First-principles data

revPBE+D3(BJ) predicts that Cd3 Mg1 S2 Se2 (Amm2, no. 38) (+1.2% isotropic strain within the (010) plane) has an orientationally averaged effective hole mass (harmonic average) of 0.335 m_0.
vdW-DF gives Al2 I1 N1 (P-6m2, no. 187) an electronic density of states near the Fermi level (within about 0.2 eV) of 0.193 states/eV per atom.
PBE gives Cu2 Ni1 Se3 (P-6m2, no. 187) (at a pressure of 4.5 GPa) a volumetric change of -5.505 %.
PBEsol gives FeBiI (Pmn21) (-2.25% uniaxial strain along [001]) an atomic volume of 23.4 A^3/atom.
TPSS predicts that In3 O6 Sc1 (R32, no. 155) (ordered, space group R32, 50% unlike pairs) (remark: doubtful: it includes the strain energy of another functional's geometry) has an E_f of -2.10 eV/atom.
MS2 gives a nanosheet of ordered Hf₀.₅Zr₀.₅S₂ (strained +1.5% along both in-plane axes) an electron affinity of 5.11 eV.
PBEsol predicts that Al2 La1 Lu1 O6 (I-42m, no. 121) (+3.6% axial strain in the [001] direction) has a conduction-band effective mass of 0.71 m_0.
PBEsol gives Hf1 N6 W1 Zr4 (Pm, no. 6) a mean distance between the tungsten site and the 6 closest atoms of 2.211 Å.
PBEsol gives TiTaN2 (R-3m) an E_f of -1.61 eV/atom.
MACE-MPA-0 (machine-learned potential) gives Al2 Be2 Ni1 Zn1 (Pm, no. 6) (at a pressure of 12 GPa) an atomic volume of 11.9 A^3/atom.
PBE predicts that a sheet of WMoO4 has a conduction-band effective mass of 0.42 m_0.
LDA predicts that ordered Zr₀.₇₅Ti₀.₂₅S₂ (Pmm2, no. 25) (remark: doubtful: it includes the strain energy of another functional's geometry) has an E_f of -1.55 eV/atom.
LDA+SOC gives YPdZnAl (F-43m) (on the lattice of ScPdZnAl) an electronic density of states near the Fermi level (within about 0.2 eV) of 0.381 states/eV per atom and an avg. Fermi velocity vF of 5.814 10⁵ m/s.
PBEsol predicts that ordered W₀.₅Mo₀.₅O₃ (P4/nmm, no. 129) (+0.5% isotropic strain within the (110) plane) has a lowest zone-center optical phonon frequency (negative if imaginary) of -220.8 1/cm.
PBE gives lead metaantimonate (R-3m, no. 166) (at a pressure of 4.5 GPa) (remark: doubtful) an orientationally averaged effective hole mass (harmonic average) of 5.465 m_0.
PET-OMAD-S (machine-learned potential) gives tetragonal BaTiO3 (P4mm) (remark: without LO-TO splitting) a maximum zone-center phonon frequency (no LO-TO splitting) of 519 1/cm. In the lab, it shows a highest zone-centre phonon of 520 cm⁻¹ (tetragonal perovskite, powder, 300 K, Raman spectroscopy).